We ran AM05 on a neutral O interstitial in Be2SeTe [P-4m2] (32-atom cell) and found that its calculated widest band gap in the vicinity of the Fermi level is 1.396 eV and its calculated HOMO-LUMO gap is 1.396 eV.
We ran HISS on Mg on the Sr site (17-fold site) in monoclinic Sr2SiO4 (1 in 16) and found that its calculated widest band gap in the vicinity of the Fermi level is 7.032 eV and its calculated HOMO-LUMO gap is 7.032 eV.
We ran r²SCANh on monoclinic ZnAuRbS2 [C2/m, monoclinic] and found that its calculated widest band gap in the vicinity of the Fermi level is 2.804 eV and its calculated HOMO-LUMO gap is 2.804 eV.
We ran hybrid DFT (HSE06) on tetragonal SrLiP [P4/nmm, tetragonal] and found that its calculated widest band gap in the vicinity of the Fermi level is 1.531 eV and its calculated HOMO-LUMO gap is 1.531 eV.
When Ti on the In site in tetragonal Al2InBN4 [P-42m, tetragonal] (1 in 8) is calculated with hybrid DFT (HSE06) (remark: doubtful: the cells may differ in a second way, such as a distortion that only some of them made, so their differences needn't come from the stated change), the calculated widest band gap in the vicinity of the Fermi level is 3.119 eV and the calculated HOMO-LUMO gap is 0.000 eV.
When Ga on the Zn site in rhombohedral Zn2RbBO3Br2 [R32, rhombohedral] (1 in 8) is calculated with r²SCAN+D3(BJ)-ATM, the calculated widest band gap in the vicinity of the Fermi level is 2.804 eV and the calculated HOMO-LUMO gap is 0.807 eV. Measurements on undoped Zn2RbBO3Br2 (R32) find an optical gap of 5.79 eV (UV absorption edge).
When a neutral As vacancy in K3BiAs6Se12 [P-3] (44-atom cell) is calculated with hybrid DFT (HSE06), the calculated widest band gap in the vicinity of the Fermi level is 1.002 eV, the calculated HOMO-LUMO gap is 1.002 eV, the total magnetization of the cell is 1 Bohr magnetons and the maximum site-projected spin moment is 0.287 Bohr magnetons.
We ran DFT (r2SCAN) on Te substituting for Sb (next to 3 Al and 1 Ga) in GaAl3Sb4 [Pmm2] (1 in 16) and found that its calculated widest band gap in the vicinity of the Fermi level is 1.079 eV and its calculated HOMO-LUMO gap is 0.000 eV.